Compound  Space group  System  Theory  Result  measured
iron molybdenum oxide Fe2MoO6  Cm  -  r2SCAN+U  ρ 4.09 g cm⁻³  -
intermetallic Ti2MnIn  Fm-3m  -  DFT (r2SCAN)  maximum on-site magnetic moment 3.34 μ_B; saturation magnetic polarisation Js 0.16 T; spin polarization ratio at the Fermi energy (absolute value) 62 %; magnetic energy difference ΔE = E_other − EFM (lowest-energy other order) 111 meV per magnetic atom  -
CuZrO3  P21  -  DFT (r2SCAN)  V/N 11.2 Å3/atom  -
zirconium iron silicide ZrFe4Si2  Pnnm  (121) facet  DFT (r2SCAN)  specific surface energy 2.17 J/m²  -
ordered Hf0.5Ti0.5N  R-3m  -  DFT (r2SCAN)  V/N 10.6 Å3/atom  -
strontium tin nitride SrSnN2  R-3m  -  DFT (r2SCAN)  ρ 6.74 g cm⁻³; E_hull (compound itself excluded from the hull) 83 meV atom⁻¹; crystal binding energy relative to isolated atoms 4.07 eV atom⁻¹  -
Sc2CrN3  P-3m1  -  DFT (r2SCAN)  V/N 10.4 Å3/atom  -
thallium tin chloride Tl2SnCl6  Fm-3m  -  the RPA on the volume (on r2SCAN's orbitals)  RPA atomic volume 26.97 Å3/atom  volume 27.53 Å³/atom (diffraction)
GeTeSe  I41/acd  -  r2SCAN+rVV10  ρ 5.01 g cm⁻³; crystal binding energy relative to isolated atoms 3.23 eV atom⁻¹  GeTeSe (α): density 5.6 g/cm³
silver phosphide AgP2  P2_1/c  -  G0W0 from r2SCAN  smallest direct energy gap from single-shot GW with r²SCAN orbitals and eigenvalues 1.25 eV; smallest vertical gap minus band gap by single-shot GW on r2SCAN orbitals 0.10 eV  -
Ag2Zn2O5  Pna21  -  DFT (r2SCAN)  net magnetization 0.00 μ_B/atom  -
niobium ruthenium tin antimonide NbRu3SnSb3  R3  (10-11) facet  r2SCAN+rVV10  specific surface energy 0.95 J/m²  -